Ba4TiAs4 (P-43n): theory against experiment

Volume: expt.: 33.94 Å³/atom (diffraction) | calculated: r2SCAN 34.38 Å³/atom; r2SCAN+rVV10 33.84 Å³/atom; HSEsol 33.2 Å³/atom